compound  space group  case  theory  cell volume per atom [Å³/atom]  experiment
molybdenum zirconium tantalum silicide (MoZrTa2Si2)  Fmm2, no. 42  -  r2SCAN  16.4  -
magnesium zinc selenide (MgZn3Se4)  Amm2, no. 38  -  PBEsol  24.5  -
Mo3W2Al intermetallic  P4/mmm, no. 123  -  HISS  15.3  -
lanthanum gold selenide (LaAuSe2)  C2/m, no. 12  -  r2SCAN  30.6  -
Al4NP3  R3m  -  PET-OMAD-S (machine-learned potential)  17.8  -
sodium barium mercury antimonide (NaBaHgSb)  F-43m, no. 216  -  r2SCAN+rVV10  31.9  -
SO2  P1, no. 1  pressure: 1 GPa  r2SCAN+D3(BJ)-ATM  16.4  SO2 (Aea2) at ambient pressure: volume = 18.45 Å³/atom (143 K, diffraction)
strontium bismuth oxide (SrBi2O4)  C2/m, no. 12  -1.5% (100) biaxial strain  HSE06+D3(BJ)  16.8  -